Computed values

ordered Hf₀.₂₅Zr₀.₇₅S₂ [C222, orthorhombic]; HSE06@PBE; computed band gap: 1.41 eV
orthorhombic MgGeN2 [Pna21], +3% uniaxial strain along [010]; GLLB-SC; computed band gap: 4.54 eV [measured: MgGeN2 (Pna21): band gap = 4.28 eV (film, optical transmittance)]
GeBiSbTe₄, two-dimensional structure, +2.4% in-plane biaxial strain; RPBE (remark: doubtful: the gap is so narrow that the bands may be crossed or inverted); computed band gap: 0.10 eV
CrN [P6₃/mmc, hexagonal], using the MoN cell parameters; r2SCAN meta-GGA; computed band gap: 0.00 eV
rutile TiO₂, +2.4% biaxial (001) strain at constant perpendicular cell length; GW (G0W0@PBEsol); computed band gap: 3.23 eV [measured: unstrained TiO2 (rutile, P42/mnm): band gap = 3.02 eV]
SnK₄Te₄ [P4̄3m, cubic]; r2SCAN meta-GGA; computed band gap: 1.13 eV
beta-quartz SiO₂, +2% isotropic strain within the (112̄0) plane; HSE06@PBE; computed band gap: 7.37 eV [measured: unstrained SiO2 (phase not stated): band gap = 8.8 eV (approximate value)]
Hg₂Sb₂Te₅ [P3m1, trigonal], ordered, space group P3m1, 43% unlike pairs; DFT (PBEsol); computed band gap: 0.00 eV
Rb₂S [Pnma, orthorhombic]; HSE06@PBE; computed band gap: 3.12 eV
GeSiCS, two-dimensional structure; r2SCAN meta-GGA; computed band gap: 0.70 eV
Cu2O [Pn-3m], +1.5% uniaxial strain along [001]; LDA+U; computed band gap: 0.79 eV [measured: unstrained Cu2O (Pn-3m): band gap = 2.2 eV (direct)]
cubic Ag2O [Pn-3m]; rVV10; computed band gap: 0.00 eV [measured: band gap = 1.2 eV (approximate value)]
ordered SnCd₀.₅Zn₀.₅O₂ [P4/mmm, tetragonal]; LDA+SOC; computed band gap: 0.00 eV
MgBr2, sheet; HSE06@PBE; computed band gap: 5.56 eV
SnGeO2 [P4/nmm]; HSE06 hybrid DFT; computed band gap: 1.25 eV
HfTi₃CN₃ [Amm2, orthorhombic]; DFT (PBE); computed band gap: 0.00 eV
Ni3Cu5 [Cm], +1.5% biaxial strain in the (001) plane; DFT (PBE); computed band gap: 0.00 eV
Co₂VTi [Pmm2, orthorhombic], +2.4% isotropic strain within the (001) plane; r2SCAN meta-GGA; computed band gap: 0.00 eV
ZrAl₂BaO₆ [P4/mmm, tetragonal]; SCAN; computed band gap: 2.11 eV
gamma-MgH₂ [Pbcn, orthorhombic], -2% isotropic strain within the (001) plane; HSE06 hybrid DFT; computed band gap: 4.56 eV
ordered Sn₀.₆₂₅Ge₀.₁₂₅Si₀.₂₅ [Cm, monoclinic]; DFT (PBEsol); computed band gap: 0.00 eV
In2GaAlO6 [Cm]; vdW-DF-cx; computed band gap: 1.65 eV
InGaAl2N4 [P-42m], at 5 GPa; GW (G0W0@PBEsol); computed band gap: 2.91 eV
ordered ReS₀.₇₅Se₁.₂₅ [Cm, monoclinic]; PBE+D3(BJ); computed band gap: 0.00 eV
cubic perovskite CdKF₃; GW (G0W0@PBE); computed band gap: 5.98 eV
stannite Cu2ZnSiTe4 [I-42m]; RPBE+D3; computed band gap: 0.28 eV [measured: band gap = 1.47 eV (tetragonal)]
Bi₂Mg₂Sr [P3̄m1, trigonal], uniaxially strained by +2.4% along [112̄0], zero transverse strain; PBE0@PBE; computed band gap: 1.57 eV
rock-salt ZnO; HSE06@PBE; computed band gap: 2.71 eV [measured: ZnO (wurtzite, P63mc): band gap = 3.37 eV (bulk)]
ordered Sn₀.₅Ge₀.₅S [Pmn2₁, orthorhombic]; r2SCAN+rVV10; computed band gap: 1.09 eV
ordered MoS₀.₂₅Se₁.₇₅ [P3m1, trigonal]; HSE06@PBE; computed band gap: 1.13 eV
Mg2SSe [P4/mmm], -0.75% uniaxial strain along [110]; GW (G0W0@PBE); computed band gap: 3.45 eV
ordered Zr₀.₇₅Ti₀.₂₅O₂ [I4̄2m, tetragonal]; DFT (PBEsol); computed band gap: 3.38 eV